compound  space group  case  method  remark  volume per atom [Å^3/atom]  experiment
ordered In$_{0.5}$Ga$_{0.5}$As$_{0.5}$Sb$_{0.5}$  Pm, monoclinic  -  MS2  -  28.4  -
Mo$_6$SbTe$_8$  R$\bar{3}$, rhombohedral  -  PET-OMAD-S (machine-learned potential)  -  24.2  -
fcc platinum  -  -  PBE  -  15.6  volume = 15.08 Å³/atom (diffraction)
CaCuH3  Pm-3m  -  LDA  -  8.8  -
CoFe  Imma, orthorhombic  C2/m before relaxation  PBE  -  11.5  CoFe (Pm-3m): volume = 11.66 Å³/atom (diffraction)
HfO2  Pa-3  at 3 GPa  LAK  -  11.4  HfO2 (P21/c) at ambient pressure: volume = 11.53 Å³/atom (diffraction)
ordered NaTa$_{0.5}$Nb$_{0.5}$Se$_3$  Fm$\bar{3}$m, cubic  at p = 4 GPa  PBE+rVV10L  -  24.9  -
monoclinic copper germanium sulfide  -  -  r²SCAN  -  18.3  -
cobalt (Co)  Fm$\bar{3}$m, cubic  -  PBEsol  -  10.4  volume = 11.13 Å³/atom (291 K, diffraction)
Hf5NbN6  P2/m  -  PET-OMat-S (machine-learned potential)  -  11.6  -
Zn$_2$PbSn  Pm, monoclinic  +2% biaxial strain parallel to (001)  MACE-MPA-0 (machine-learned potential)  doubtful  23.4  -
AlLuO$_3$  P2$_1$/m, monoclinic  -  r²SCAN  -  11.1  -
ordered Mg$_{0.5}$Zn$_{0.5}$O  C2/m, monoclinic  uniaxial strain ∥ [010]: +1%  PBEsol  -  9.6  -
HfZr4C2N3  R3m  at 8 GPa  PET-MAD-S 1.6 (machine-learned potential)  -  12.0  -
ordered Hf$_{0.25}$Zr$_{0.25}$Ti$_{0.5}$Si$_2$  Amm2, orthorhombic  -  PET-MAD-S 1.6 (machine-learned potential)  -  15.3  -
Zn4SeTe3  P3m1  -  RPBE  -  30.5  -
In2PAs  P-4m2  +2.25% biaxial strain in the (001) plane  GFN1-xTB (tight binding)  -  27.6  -
Ti3IrSi4  Pm  -  PET-MAD-S 1.6 (machine-learned potential)  -  14.4  -
PbCaTi2O6  P4/mmm  at 3 GPa  PBEsol  -  11.5  -
lead iron tantalate (Pb$_2$FeTaO$_6$)  P4/mmm, tetragonal  +1% biaxial strain parallel to (100)  PBE  -  13.3  -
Ni3Cu  R-3m  -  SevenNet-0 (machine-learned potential)  -  11.0  -
Ba$_2$TiPbO$_6$  Amm2, orthorhombic  +1.2% biaxial strain parallel to (100)  SevenNet-l3i5 (machine-learned potential)  -  15.5  -
Mn3Co3Sn2  P-4m2  -2.4% biaxial strain in the (001) plane  PBEsol  -  13.0  -
beta-Ta  P42/mnm  +1% biaxial strain in the (001) plane  SevenNet-0 (machine-learned potential)  -  18.8  unstrained Ta (P-421m): volume = 18.44 Å³/atom (295 K, diffraction)
SnZrTi$_2$O$_8$  Pmm2, orthorhombic  at p = 6 GPa  PW91  -  10.6  -
Zn$_4$S$_3$O  P3m1, trigonal  -2% biaxial strain parallel to (0001)  PBEsol  -  16.8  -
Cu2In2S3Se  C2  +0.5% uniaxial strain along [010]  PBEsol  -  21.5  -
TiNb$_7$N$_8$  P2/m, monoclinic  -  PBEsol  -  10.3  -
Al$_3$B$_5$N$_8$  Amm2, orthorhombic  at p = 2 GPa  r2SCAN+D3(BJ)  -  10.3  -
Ag$_2$InN$_2$I  I$\bar{4}$m2, tetragonal  +0.5% biaxial strain parallel to (001)  vdW-DF-C09  -  17.7  -
Ti$_2$Al$_3$C$_4$  P6$_3$/mmc, hexagonal  -0.5% biaxial strain parallel to (11$\bar{2}$0)  PET-MAD-S 1.6 (machine-learned potential)  -  10.7  -
C40 tungsten disilicide  -  -  PBEsol  -  13.3  WSi2 (I4/mmm): volume = 13.48 Å³/atom (diffraction)